HSE06 predicts that InGa$_6$As$_4$Sb$_3$ (P1) has a computed width of the largest electronic gap close to E$_F$ of 0.436 eV and a computed HOMO-LUMO gap of 0.436 eV.

HSE06 gives Co substituting for Zn in orthorhombic ZnSiN2 (Pna21) (1 in 8) a computed width of the largest electronic gap close to E$_F$ of 4.412 eV, a computed HOMO-LUMO gap of 4.412 eV, a net spin magnetisation per cell of 3 μ_B and a largest local spin magnetic moment μ$_{spin}$ of 2.552 μ_B.

r²SCAN+rVV10 predicts that Ge3Si (Pmmn) has a computed width of the largest electronic gap close to E$_F$ of 0.574 eV and a computed HOMO-LUMO gap of 0.574 eV.

DD-RSH-CAM gives the Pt$_{Rh}$ defect in KRhO$_2$ (R$\bar{3}$m) (site fraction 1/7) (remark: doubtful) a computed width of the largest electronic gap close to E$_F$ of 2.247 eV.

HSE06 gives Cu$_2$CdSnTe$_4$ (I$\bar{4}$2m) a computed width of the largest electronic gap close to E$_F$ of 0.737 eV and a computed HOMO-LUMO gap of 0.737 eV.

HSEsol gives Ca$_2$Ga$_2$O$_5$ (Ima2) a computed width of the largest electronic gap close to E$_F$ of 4.106 eV and a computed HOMO-LUMO gap of 4.106 eV.

r²SCANh gives the neutral Se$_{Hg}$ defect (site 2 of 2) in Hg$_2$Zn$_3$Se$_5$ (Cm) (30-atom host supercell) a computed width of the largest electronic gap close to E$_F$ of 1.363 eV and a computed HOMO-LUMO gap of 1.363 eV.

LAK gives InAl$_3$P$_2$As$_2$ (Amm2) a computed width of the largest electronic gap close to E$_F$ of 1.613 eV and a computed HOMO-LUMO gap of 1.613 eV.

HSE06 predicts that SrBeF4 (P21/c) has a computed width of the largest electronic gap close to E$_F$ of 9.890 eV and a computed HOMO-LUMO gap of 9.890 eV.

DSH gives CaPdSeO$_6$ (P312) a computed width of the largest electronic gap close to E$_F$ of 4.885 eV and a computed HOMO-LUMO gap of 4.885 eV.

HSE06 gives the O$_{N}$ defect (site 4 of 4) in YScN$_2$ (Cmmm) (site fraction 1/24) (remark: doubtful: the k-mesh, or the interpolation on it, may be too coarse) a computed width of the largest electronic gap close to E$_F$ of 1.008 eV.

HSE06 gives CsYZnSe$_3$ (Cmcm) a computed width of the largest electronic gap close to E$_F$ of 3.111 eV and a computed HOMO-LUMO gap of 3.111 eV. In experiments on it, the band gap is 2.29 eV ((001) face, optical).

DSH predicts that the N$_{O}$ defect in ilmenite-type CdSnO$_3$ (site fraction 1/24) has a computed width of the largest electronic gap close to E$_F$ of 3.201 eV, a computed HOMO-LUMO gap of 3.201 eV, a net spin magnetisation per cell of 1 μ_B and a largest local spin magnetic moment μ$_{spin}$ of 0.770 μ_B. In experiments on undoped CdSnO3 (ilmenite, R-3), the band gap is 3.07 eV.

SOGGA gives Zn substituting for Ga (site 4 of 4) in Ga7P5As2 (Imm2) (1 in 14) a computed width of the largest electronic gap close to E$_F$ of 0.887 eV and a computed HOMO-LUMO gap of 0.000 eV.

LDA gives the Sb$_{Te}$ defect (site 1 of 3) in CdZn$_4$Se$_2$Te$_3$ (Cm) (dopant: Sb, 16.7%) a computed width of the largest electronic gap close to E$_F$ of 0.334 eV and a computed HOMO-LUMO gap of 0.000 eV.

HSE06+SOC gives the neutral Br$_{i}$ defect in KNaTeBr$_6$ (P312) (27-atom host supercell) (remark: doubtful) a computed width of the largest electronic gap close to E$_F$ of 1.900 eV.

HSE06 gives K2PbSnAs2 (P3m1) a computed width of the largest electronic gap close to E$_F$ of 0.617 eV and a computed HOMO-LUMO gap of 0.617 eV.

HSE06 predicts that the neutral O$_{i}$ defect in KTe$_3$O$_6$F (R$\bar{3}$) (44-atom host supercell) has a computed width of the largest electronic gap close to E$_F$ of 3.949 eV and a computed HOMO-LUMO gap of 3.949 eV.

PBEsol gives the Ir$_{Si}$ defect in beta-cristobalite SiO$_2$ (I$\bar{4}$2d) (dopant: Ir, 12.5%) (remark: doubtful) a computed width of the largest electronic gap close to E$_F$ of 1.906 eV. Measurements on undoped SiO2 (hexagonal, P3121) find a band gap of 8.9 eV (direct).

TASK gives Li$_2$MgGeS$_4$ (I$\bar{4}$) a computed width of the largest electronic gap close to E$_F$ of 4.030 eV and a computed HOMO-LUMO gap of 4.030 eV.

DD-r²SCANH predicts that Cd$_3$Ga$_2$GeO$_8$ (Cm) has a computed width of the largest electronic gap close to E$_F$ of 2.806 eV and a computed HOMO-LUMO gap of 2.806 eV.

HSE06 gives the Ge$_{C}$ defect in KAgCO$_3$ (Pcca) (dopant: Ge, 25%) a computed width of the largest electronic gap close to E$_F$ of 3.460 eV and a computed HOMO-LUMO gap of 3.460 eV.

r2SCAN gives InGa2AlAs4 (I-4) a computed width of the largest electronic gap close to E$_F$ of 1.094 eV and a computed HOMO-LUMO gap of 1.094 eV.

LC-ωPBE predicts that Pb$_4$Se$_3$Te (Cmmm) has a computed width of the largest electronic gap close to E$_F$ of 4.373 eV and a computed HOMO-LUMO gap of 4.373 eV.